formula	space group	case	theory	remark	result	experiment
tetragonal zinc aluminum oxide (ZnAl2O4)	I4/mmm, no. 139	-	MACE-MPA-0 (machine-learned potential)	-	lowest optical phonon at the zone centre (negative if imaginary) -406.1 cm⁻¹	-
hexagonal yttrium nitride (YN)	P63/mmc, no. 194	initial symmetry P63/mmc	PET-MAD-S 1.6 (machine-learned potential)	-	shear modulus (Hill average) 56.93 GPa; Young's modulus (Hill average) 148.2 GPa; energy relative to the rocksalt structure 102.4 meV/atom; Poisson's ratio (Hill average) 0.301	-
ZrS2	Pca21	-	DFT-PBEsol	-	calculated band gap 0.8 eV	ZrS2 (1T octahedral layered, P-3m1): band gap = 1.68 eV
rhombohedral bismuth iron aluminum oxide (Bi2FeAlO6)	R3, no. 146	-	DFT-PBE	-	net magnetic moment 0.5 μB per atom	-
B1 ZnO	-	-	SevenNet-l3i5 (machine-learned potential)	-	shear modulus (Hill average) 60.03 GPa; Young's modulus (Hill average) 161.3 GPa; elastic constant C11 227.9 GPa; elastic constant C12 143.5 GPa; elastic constant C44 76.05 GPa	ZnO (P63mc): shear modulus = 45.6 GPa (polycrystal, 298 K), Young's modulus = 123 GPa
orthorhombic intermetallic FeCoPtNi	Pmmm, no. 47	-	DFT-PBEsol	-	density of states within about 0.2 eV of the Fermi level 0.730 states/eV per atom; spin polarisation near the Fermi level -41.73 %; largest spin moment on one atom 2.833 μB	-
tetragonal lead zirconium titanium oxide (Pb3ZrTi2O9)	P4mm, no. 99	-	DFT-PBE	-	calculated smallest direct gap 2.861 eV	-
monoclinic ZrSi2N4	Cc, no. 9	-	PET-OMAD-S (machine-learned potential)	-	volume 11 Å³ per atom	-
trigonal hafnium zirconium sulfide (HfZrS4)	P-3m1, no. 164	[1-100] axis strained uniaxially by -4.5%	PBE+D3(BJ)	-	lattice constant a 3.504 Å; lattice constant c 23.07 Å; density 5.242 g/cm³; mean distance to the nearest neighbour 2.512 Å; shortest distance from Zr to its first shell of neighbours 2.520 Å; longest distance from Zr to its first shell of neighbours 2.553 Å	-
NiFePBr	-	sheet	PET-OMat-S (machine-learned potential)	-	lowest optical phonon at the zone centre (negative if imaginary) 85.36 cm⁻¹	-
rhombohedral strontium manganese oxide (Sr3Mn2O8)	R-3m, no. 166	-	DFT (r2SCAN)	-	largest spin moment on one atom 1.681 μB	-
cubic Ni	Fm-3m, no. 225	-	DFT-PBE	-	volume 11 Å³ per atom	volume = 10.94 Å³/atom (diffraction)
LaSO	Cmce	-0.75% uniaxial strain along [100]	MACE-MPA-0 (machine-learned potential)	-	energy relative to the unstrained cell 0.293 meV/atom; uniaxial stress, positive in tension -0.644 GPa	-
cubic barium strontium niobium oxide (BaSrNb2O6)	Fm-3m, no. 225	-	MACE-MPA-0 (machine-learned potential)	-	volume 14 Å³ per atom	-
fcc Co	-	-	DFT (r2SCAN)	-	density of states within about 0.2 eV of the Fermi level 0.667 states/eV per atom; mean Fermi velocity 5.384 10⁵ m/s; spin polarisation near the Fermi level -61.09 %; shear modulus (Hill average) 103.4 GPa; Young's modulus (Hill average) 266.7 GPa; elastic constant C11 281.8 GPa	Young's modulus = 199.7 GPa (β (fcc), 298 K), C11 = 225 GPa (298 K); Co (ε, hexagonal, P63/mmc): shear modulus = 76 GPa
TaNbIr2	P4/mmm	+0.8% biaxial strain in the (001) plane	MACE-MPA-0 (machine-learned potential)	-	lowest optical phonon at the zone centre (negative if imaginary) 72.00 cm⁻¹	-
zircon-type ScPO4	I41/amd	-0.75% uniaxial strain along [110]	DFT-PBEsol	doubtful	mean electron effective mass 2.28 electron masses	-
monoclinic Zn2GeSiN4	Pc, no. 7	[001] axis strained uniaxially by -1%	SevenNet-0 (machine-learned potential)	-	volume 11 Å³ per atom	-
trigonal TaSi3C2Ge2	P3m1, no. 156	-	DFT-PBE	-	density of states within about 0.4 eV of the Fermi level 0.374 states/eV per atom	-
SbAlPAs	Pmm2	-	PW91	-	density of states within about 0.2 eV of the Fermi level 0.252 states/eV per atom	-
tetragonal In2GaBAs4	I-4, no. 82	-	DFT-PBEsol	-	formation energy -0.1 eV per atom	-
Eu3In3Bi4	I-43d	-	PBE+U	-	largest spin moment on one atom 6.770 μB	-
rock-salt PbSe	Fm-3m	-	revTPSS	-	Poisson's ratio (Hill average) 0.272; longitudinal speed of sound in a polycrystal 3.323 km/s; transverse speed of sound in a polycrystal 1.861 km/s; elastic Debye temperature 200.7 K	Poisson's ratio = 0.29 (300 K, from measured sound speeds, ultrasonic pulse-echo), longitudinal speed of sound = 3220 m/s (NaCl type), transverse speed of sound = 1760 m/s (NaCl type), Debye temperature = 138 K (200 K, calorimetric)
tetragonal CsRbFCl	P4mm, no. 99	-	vdW-DF-cx	without LO-TO splitting	highest zone-center phonon frequency 173 cm⁻¹	-